First-principles data

* NaFeO2 [No. 12]: CHGNet 0.3.0 (machine-learned potential) (remark: doubtful) V/N 11.0 Å³ per atom [expt.: NaFeO2 (Pna21): volume 13.60 Å³/atom (diffraction)]
* HfZr2GeO8 [No. 38]: r²SCAN V/N 11.0 Å³ per atom
* MgCdSn2O6 [No. 31], under biaxial strain of -0.75% in the (001) plane: GGA-PBEsol largest O–ligand distance in the first coordination shell 2.475 Å, ε⊥ (normal to the (001) plane) 0.672 %
* FeCoPd2 [No. 225]: MACE-MPA-0 (machine-learned potential) V/N 14.1 Å³ per atom
* Sr2RuNbO6 [No. 123], under biaxial strain of -4.5% in the (001) plane: SCAN calculated band gap 0.00 eV
* layered Cs3Sb2I9, under biaxial strain of +1.6% in the (0001) plane: GGA-PBE lattice parameter a 8.802 Å, unit-cell parameter c 10.52 Å, theoretical density 4.197 g/cm3, nearest-neighbor distance averaged over all atoms 3.274 Å, min. I–1NN distance 2.917 Å, largest I–ligand distance in the first coordination shell 3.195 Å [expt.: unstrained Cs3Sb2I9 (P-3m1): a = 8.46, c = 10.398 Å (diffraction)]
* SnSi3 [No. 42], under biaxial strain of +1.5% in the (010) plane: GGA-PBEsol lowest zone-center optical phonon frequency (negative if imaginary) 91.02 cm^-1
* Au: TPSS V/N 17.5 Å³ per atom [expt.: volume 16.88 Å³/atom (293 K, diffraction)]
* CrSBr [No. 59], under an applied pressure of 6 GPa: rev-vdW-DF2 lattice parameter a 3.459 Å, cell parameter along the b axis 4.659 Å, unit-cell parameter c 7.112 Å, theoretical density 4.752 g/cm3, nearest-neighbor distance averaged over all atoms 2.388 Å, min. Cr–1NN distance 2.354 Å [expt.: CrSBr (Pmmn): a = 3.503, b = 4.763, c = 7.963 Å (single crystal, 294 K, single-crystal X-ray diffraction, on the paper's own axes); CrSBr (Pmmn) at ambient pressure: density 4.099 g/cm³ (single crystal, 294 K, X-ray density, single-crystal X-ray diffraction)]
* Ba2ZrTiO6 [No. 99], ε = +2% along [100], all other strain components zero: LDA total energy per atom referenced to zero strain 5.206 meV atom⁻¹, uniaxial stress (tension positive) 6.155 GPa
* NiFe3N [Pm-3m]: rSCAN calculated band gap 0.00 eV
* CsICl2 [R-3m]: HSE06@PBE calculated band gap 3.21 eV
* inverse Heusler Mn2CoAl [F-43m]: GGA-PBEsol (remark: doubtful) largest local spin magnetic moment μ_spin 2.416 μ_B
* Pb3SnRu2O9 [P4/mmm]: MACE-MPA-0 (machine-learned potential) lowest zone-center optical phonon frequency (negative if imaginary) -81.85 cm^-1
* layered α-LiAlO2, +1% (0001) biaxial strain, out-of-plane dimension fixed: PET-OMat-S (machine-learned potential) lowest zone-center optical phonon frequency (negative if imaginary) 215.9 cm^-1
* 3R-CuInO2, under biaxial strain of +2.25% in the (0001) plane: GGA-PBE total energy per atom referenced to zero strain 7.449 meV atom⁻¹, average of the two in-plane principal stresses (tension taken as positive) 3.613 GPa
* Heusler Co2FeIn: GGA-PBEsol theoretical density 9.380 g/cm3, nearest-neighbor distance averaged over all atoms 2.550 Å, lattice parameter a 5.890 Å, average distance from the In site to its 8 nearest neighbors 2.550 Å [expt.: a = 5.716 Å (diffraction)]
* CoZnO2 [No. 156], -3% (0001) biaxial strain, out-of-plane dimension fixed: LDA (remark: not the ground state) nearest-neighbor distance averaged over all atoms 1.870 Å, min. Co–1NN distance 1.849 Å, largest Co–ligand distance in the first coordination shell 1.926 Å
* InBi [No. 129], [001] axis strained uniaxially by -2.4%: PET-OMat-S (machine-learned potential) V/N 31.2 Å³ per atom [expt.: unstrained InBi (P4/nmm): volume 29.88 Å³/atom (diffraction)]
* Cu2AuSn [No. 216]: SCAN D(E) averaged from about 0.2 eV below to about 0.2 eV above EF 0.214 states/eV per atom, average electron speed at the Fermi level 12.34 10⁵ m/s
* Zr5CrN6 [No. 47]: optB88-vdW magnetization M 0.21 μB/atom
* SrMgPt6O8 [No. 200]: MACE-MPA-0 (machine-learned potential) (remark: without LO-TO splitting) highest phonon wavenumber at q = 0 (without LO–TO splitting) 510 cm^-1
* BaAl2Te4 [No. 97]: GGA-PBE calculated band gap 1.40 eV
* BiInSTe2, 2D slab: HSE06@PBE (remark: doubtful) E_vac − E_VBM 5.83 eV